Calculated properties

## δ-HAlO2 (space group Pmn2_1), biaxially strained by -1.5% in the (001) plane
r2SCAN+rVV10 results
conduction-band effective mass: 0.40 m0

## Ruddlesden-Popper Ba2SnO4, +1.6% axial strain in the [001] direction
WC results
conduction-band effective mass: 0.38 m0

## wurtzite ZnS (space group P63mc), -2% uniaxial strain along [0001]
DFT-PBE results
conduction-band effective mass: 0.18 m0
expt.: unstrained ZnS (P63mc): electron mass 0.28 m_e (experimental value quoted from Madelung's 1992 compilation)

## w-BN (space group P6_3mc), under 5 GPa
DFT-r2SCAN results
conduction-band effective mass: 0.40 m0